Simulation summary

PBE run on VMoGe4 [P21/m], (010) surface, 6.9 Å film finished: ⟨dNN⟩ = 2.551 angstrom, height difference between the highest and lowest nuclei in the film = 5.391 angstrom, shortest interatomic contact = 2.525 angstrom
r²SCAN run on Fe2Co, slab cut parallel to the (010) plane, about 8 Å thick ({110} on the underlying cubic axes) finished: DOS near EF (about ±0.2 eV) = 0.570 states/eV per atom, near-EF spin polarization = -56.03 %, highest spin moment of any atom = 2.956 μ_B
PBE+D3(BJ) run on Sb2Se3 [Pnma], ultrathin sheet, 3 layers finished: ionization potential = 4.97 eV [expt.: Sb2Se3 (orthorhombic, Pbnm setting, Pnma): ionisation energy = 5.13 eV ((100) face, XPS valence band edge and secondary electron cut-off)]
PBEsol run on Hf2ZrW3N6 [P-6], neutral Hf monovacancy (site 2 of 2), 36-atom cell finished: DOS near EF (about ±0.4 eV) = 0.247 states/eV per atom